Simulation summary

Task: estimate the r²SCAN+rVV10 result for MnGeO3 in R32 (remark: not the ground state).
Answer: net magnetic moment 1.00 μB/atom

Task: estimate the DFT (PBEsol) result for AlGa₂Co₆ in C2/m, no. 12.
Answer: formation energy -0.13 eV/atom

Q: What does vdW-DF3-opt2 give for La₆SiPb₂ in Amm2, no. 38 (remark: doubtful: it includes the strain energy of another functional's geometry)?
A: The formation energy is -0.51 eV/atom.

Q: What does DFT (PBEsol) give for α-molybdenum monoboride (10 GPa)?
A: The volume is 9.9 Å³/atom.
When MoB (I41/amd) at ambient pressure is measured, the volume is 10.23 Å³/atom (diffraction).

Q: What does LAK give for BiSn₂LaO₆ in R-3, no. 148 (constrained to the LaSn₂TaO₆ lattice)?
A: The mean electron effective mass is 0.87 m_e.

Q: What does PET-OMat-S (machine-learned potential) give for Zn₃Sc₂Hf in P4/mmm, no. 123?
A: The volume is 18.5 Å³/atom.

Task: estimate the revTPSS result for L12 titanium trialuminide in Pm-3m, no. 221 (ε_[110] = -1%, uniaxial).
Answer: volume 15.3 Å³/atom

Q: What does optB88-vdW give for C22H10Cl4N2 in P-1 (at 1.5 GPa)?
A: The calculated band gap is 1.35 eV.

Q: What does DFT-LDA give for LiSbO₂ in P4/nmm, no. 129?
A: The hole mass (harmonic mean over directions) is 0.529 m_e and the median energy of the optical transitions is 3.874 eV.

Q: What does DFT (r2SCAN) give for Sn₄CuCoNi₂ in P-3m1, no. 164 (constrained to the Ni₂AuCuSn₄ lattice)?
A: The density of states within about 0.2 eV of the Fermi level is 0.627 states/eV per atom.

Q: What does DFT (PBEsol) give for β-magnesium molybdate (ε_[100] = +4.5%, uniaxial)?
A: The volume is 13.6 Å³/atom.
When unstrained MgMoO4 (C2/m) is measured, the volume is 13.23 Å³/atom (293 K, diffraction).

Task: estimate the r²SCAN+rVV10 result for Cd₂CoC₁₀N₄O₈H₁₄Cl₄ in P-1, no. 2.
Answer: volume 11.8 Å³/atom

Q: What does PET-OMat-S (machine-learned potential) give for TiMn₂NiO₆ in R3, no. 146?
A: The bulk modulus is 163 GPa.

Q: What does OFR2 give for ZnAg₂Au₃ in Cmmm, no. 65 (remark: doubtful: it includes the strain energy of another functional's geometry)?
A: The formation energy is -0.11 eV/atom.

Task: estimate the DFT (PBEsol) result for Gd2MoO6 in I-42m.
Answer: largest spin moment on one atom 6.783 μB

Task: estimate the DFT (PBEsol) result for GaBN₂ in R3m, no. 160.
Answer: elastic constant C13 113.1 GPa, elastic constant C33 660.7 GPa, elastic constant C44 132.7 GPa, Poisson's ratio (Hill average) 0.269, Vickers hardness (empirical estimate) 20.28 GPa and longitudinal speed of sound in a polycrystal 8.983 km/s

Q: What does DFT (PBEsol) give for TbCuC2 in Amm2?
A: The density is 8.419 g/cm³, the mean distance to the nearest neighbour is 1.837 Å, the lattice constant a is 3.496 Å, the lattice constant b is 4.498 Å, the lattice constant c is 6.183 Å and the mean distance from the Cu site to its 4 nearest neighbours is 1.995 Å.

Q: What does r²SCAN+rVV10 give for TiSn₂S₆ in P-31m, no. 162?
A: The density is 3.985 g/cm³, the mean distance to the nearest neighbour is 2.491 Å, the lattice constant a is 6.246 Å, the lattice constant c is 5.890 Å and the mean distance from the Sn site to its 6 nearest neighbours is 2.559 Å.

Q: What does SevenNet-0 (machine-learned potential) give for AlSrGeH in P3m1, no. 156 ((10-10) plane strained biaxially by +2%)?
A: The lowest optical phonon at the zone centre (negative if imaginary) is 78.03 cm⁻¹.

Q: What does TASK give for CdCu₂SiSSe₃ in Cm, no. 8?
A: The mean electron effective mass is 0.19 m_e.

Q: What does DFT (PBEsol) give for Ga₃Co₄Ge in R3, no. 146?
A: The density of states within about 0.2 eV of the Fermi level is 0.846 states/eV per atom, the spin polarisation near the Fermi level is -16.35 % and the largest spin moment on one atom is 0.560 μB.

Task: estimate the DFT (PBEsol) result for ordered In₂CS₀.₅Se₀.₅ in I-4, no. 82.
Answer: calculated smallest direct gap 0.486 eV

Task: estimate the DFT-LDA result for C₆F₆ in P2₁/c, no. 14.
Answer: calculated smallest direct gap 3.126 eV

Q: What does DFT (PBEsol) give for Cu₂SiTe₃ in Imm2, no. 44 (2 GPa)?
A: The volume is 24.6 Å³/atom.